Simulation summary

HSE06 hybrid DFT predicts that AgAlSnS₄ [I4̄] has a calculated band gap E_g of 2.76 eV.
DD-RSH-CAM with spin-orbit coupling predicts that BeCdSn2P4 [I-4] has a calculated band gap E_g of 1.59 eV.
DFT (PBEsol) gives MgAuZn2 [P63mc] a calculated band gap E_g of 0.00 eV.
In experiments on DyFeO3 (Pnma), the band gap is 2.1 eV (nanostructure). r2SCANh gives DyFeO3 [Pnma] (remark: 4f levels left out) a calculated band gap E_g of 3.06 eV.
r2SCANh predicts that Sr3Zr4Ge(AsO4)8 [Cm] has a calculated band gap E_g of 4.88 eV.
HSE06 hybrid DFT predicts that Al4C2SeS [I-4] has a calculated band gap E_g of 2.28 eV.
r2SCAN meta-GGA predicts that Rb₂UO₄ (rubidium uranate) [I4/mmm] has a calculated band gap E_g of 2.16 eV.
r2SCAN meta-GGA predicts that Hf₃SnC₂ [P6₃/mmc] has a calculated band gap E_g of 0.00 eV.
HSE06 hybrid DFT predicts that AgVN₂ [I4̄2d] has a calculated band gap E_g of 1.35 eV.
r2SCAN meta-GGA gives GeSeS [P2₁/c] a calculated band gap E_g of 2.20 eV.
In the lab, PtBi (P63/mmc) shows a band gap of 0 eV (B8_1, a metal, no gap). r2SCAN meta-GGA gives NiAs-type platinum monobismuthide a calculated band gap E_g of 0.00 eV.
r2SCAN meta-GGA predicts that Pd₃S₂ [R32] has a calculated band gap E_g of 0.00 eV.
HSE06 hybrid DFT gives AuSc7B24O48 [C2] a calculated band gap E_g of 3.06 eV.
HSE06 hybrid DFT gives Al₈As₇N [F4̄3m] a calculated band gap E_g of 0.37 eV.
HSE06 hybrid DFT gives Ga₈Ge₃SbBr₃₂ [C2/m] a calculated band gap E_g of 1.70 eV.
HSE06 hybrid DFT gives Zn4BeS5 [I-4] a calculated band gap E_g of 3.94 eV.
HSE06 hybrid DFT predicts that CdMnSnO₄ [Imma] has a calculated band gap E_g of 0.75 eV.
HSE06 hybrid DFT gives TiNbSbO₆ [P1] a calculated band gap E_g of 3.32 eV.
r2SCAN meta-GGA predicts that ZrCoSi [Pnma] has a calculated band gap E_g of 0.00 eV.
HSE06 hybrid DFT gives Ba7SnNb4V4O24 [C2] a calculated band gap E_g of 2.27 eV.
HSE06 hybrid DFT gives Ca₄Zr₄Ge₇O₂₄(CO₄) [P1] a calculated band gap E_g of 5.71 eV.
HSE06 with spin-orbit coupling gives ordered Ge₀.₅Si₀.₅S₂ [I4̄] a calculated band gap E_g of 3.45 eV.
HSE06 hybrid DFT predicts that Lu7Y8RuO16(O2)8 [Cm] has a calculated band gap E_g of 2.87 eV.
HSE06 hybrid DFT predicts that β-erbium disilicate (remark: 4f levels left out) has a calculated band gap E_g of 6.59 eV.
HSE06 hybrid DFT gives perovskite potassium magnesium fluoride [Pm3̄m] a calculated band gap E_g of 9.46 eV.
DD-r2SCANH with spin-orbit coupling predicts that CuCd₂InS₄ [Pmn2₁] has a calculated band gap E_g of 1.64 eV.
r2SCAN meta-GGA gives NiGaSn [F4̄3m] a calculated band gap E_g of 0.00 eV.
DD-r2SCANH with spin-orbit coupling predicts that Sc₂Ge₃O₉ [P6₃/mcm] has a calculated band gap E_g of 6.42 eV.
HSE06 hybrid DFT gives Bi₂O₂(SO₃) [P1] a calculated band gap E_g of 3.17 eV.
In the lab, GeI2 (P-3m1) shows a band gap of 2.59 eV (optical measurement). r2SCAN+U+rVV10 predicts that 1T-germanium diiodide has a calculated band gap E_g of 2.19 eV.
HSE06 hybrid DFT gives cubic CaSiO3 perovskite [Pm-3m] a calculated band gap E_g of 5.89 eV.
Measurements on SrAl2O4 (P21) find an optical gap of 6.5 eV (onset of fundamental absorption in VUV spectra). HSE06 hybrid DFT gives SrAl₂O₄ (strontium aluminate) [Pnma] a calculated band gap E_g of 6.25 eV.